Calculated properties

* Cs2CuNbSe4 (Fddd), on the r2SCAN+rVV10 structure: an optimally tuned hybrid with spin-orbit coupling theoretical band gap 3.19 eV
* HgYCsSe3 (Cmcm), after r2SCAN+rVV10 structural relaxation: QSGW theoretical band gap 3.27 eV; vs observed: band gap 2.54 eV (single crystal, (001) face, single-crystal optical absorption)
* zinc phosphorus trisulfide (C2/m), after r2SCAN+rVV10 structural relaxation: G₀W₀@r²SCAN theoretical band gap 3.49 eV; vs observed: band gap 3.3 eV (optical absorption)
* In2Li2SiS6 (Cc), r²SCAN-relaxed geometry: G₀W₀@r²SCAN theoretical band gap 3.89 eV; vs observed: band gap 3.61 eV (powder)
* Sb5O7I (P2_1/c), after r2SCAN+rVV10 structural relaxation: DD-r²SCANH with spin-orbit coupling theoretical band gap 3.99 eV; vs observed: optical gap 3.3 eV (2MC, single crystal, 298 K, optical absorption edge)
* B1 potassium bromide, after r2SCAN+rVV10 structural relaxation: QSGW with the vertex theoretical band gap 7.66 eV; vs observed: band gap 7.5 eV
* rock-salt lanthanum phosphide (Fm-3m): HSE06 theoretical band gap 0.13 eV
* La10OSe14 (I4_1/acd), after r2SCAN+rVV10 structural relaxation: PBE0 theoretical band gap 2.96 eV
* kesterite-type CZTS: SCAN theoretical band gap 0.42 eV
* stibnite antimony trisulfide, after r2SCAN+rVV10 structural relaxation: HSE06 theoretical band gap 1.83 eV; vs observed: band gap 1.68 eV
* KSb (P21/c), on the r2SCAN+rVV10 structure: DD-r²SCANH with spin-orbit coupling theoretical band gap 1.48 eV; vs observed: band gap 0.9 eV
* monoclinic CaSi2O5: PBE0 theoretical band gap 7.70 eV
* rock-salt RbI (Fm-3m): r2SCAN theoretical band gap 4.44 eV; vs observed: band gap 6.1 eV (rocksalt)
* Hg3Cs2I8 (Cm), after r2SCAN+rVV10 structural relaxation: mTASK theoretical band gap 2.74 eV
* rock-salt lanthanum nitride: r²SCAN0 theoretical band gap 1.63 eV
* CsSbSe2 (P2_1/c): HSE06+D3 theoretical band gap 2.00 eV
* PbAg7P3S12 (P2_1/c): vdW-DF-cx theoretical band gap 1.56 eV; vs observed: PbAg7P3S12 (monoclinic): band gap 2.09 eV
* alpha-ThSi2-type LaSi2 (I41/amd): HSE06+D3 theoretical band gap 0.00 eV; vs observed: band gap 0 eV (a metal, no gap)
* CdI2-type vanadium(II) chloride: HSEsol theoretical band gap 4.14 eV
* orthorhombic antimony selenide: HSE06+D3 theoretical band gap 1.35 eV; vs observed: band gap 1.2 eV (orthorhombic)
* Ru3Ba4O10 (Cmce): BEEF-vdW theoretical band gap 0.23 eV
* Gd3Ga5O12 (Ia-3d), on the r2SCAN structure: CAM-B3LYP theoretical band gap 8.34 eV; vs observed: band gap 5.7 eV (garnet, 298 K)
* zinc-blende indium antimonide (F-43m), after r2SCAN+rVV10 structural relaxation: HSE06 theoretical band gap 0.37 eV; vs observed: band gap 0.17 eV (298 K)
* gamma-lithium aluminate: r²SCAN0 theoretical band gap 7.83 eV